DFT results

| crystal | space group | system | functional | mean atomic volume [Å³/atom] | experiment |
|---|---|---|---|---|---|
| scandium indium sulfide (ScInS₂) | P6₃/mmc, #194 | - | r2SCAN+rVV10+SOC | 22.1 | - |
| Ni₂Cu₂Al₃ intermetallic | I4mm, #107 | - | HSE06 | 12.2 | - |
| titanium monotelluride | I4₁md, #109 | - | SCAN+rVV10 | 20.6 | TiTe (P63/mmc): volume 20.34 Å³/atom (diffraction) |
| lead magnesium zinc telluride (PbMg₂ZnTe₄) | Pmm2, #25 | - | PBEsol | 34.4 | - |
| ordered CdS₀.₂Se₀.₂Te₀.₆ | Cm, #8 | - | PBEsol | 30.9 | - |
| carbon diselenide | P4₂/mnm, #136 | pressure: 4.5 GPa | SCAN+rVV10 | 22.6 | - |
| ordered ReSTe₀.₅Se₀.₅ | Imm2, #44 | - | r2SCAN | 20.4 | - |
| Hf₂V₃Co intermetallic | R-3m, #166 | pressure: 10 GPa | PBEsol | 14.3 | - |